First-principles data

revM06 predicts that tetragonal silver aluminum telluride (space group No. 122) has a theoretical minimum direct band gap of 3.584 eV. In the lab, AgAlTe2 (I-42d) shows a band gap of 2.27 eV (chalcopyrite, direct).
DFT-PBEsol gives Ag3AsO4 (space group R3c) (on the lattice of Ag3PO4) a theoretical minimum direct band gap of 0.327 eV. In the lab, Ag3AsO4 (P-43n) shows an optical gap of 1.55 eV (from a Tauc plot for direct transitions, at an unstated temperature, by diffuse reflectance, on a powder).
DFT-HSE06 predicts that trigonal AgLi2LaP2 (silver lithium lanthanum phosphide) (space group No. 164) has a theoretical minimum direct band gap of 0.903 eV.
DSH predicts that rhombohedral Li3NbS3Te (space group No. 160) (under biaxial strain of -1% in the (0001) plane) has a theoretical minimum direct band gap of 4.594 eV.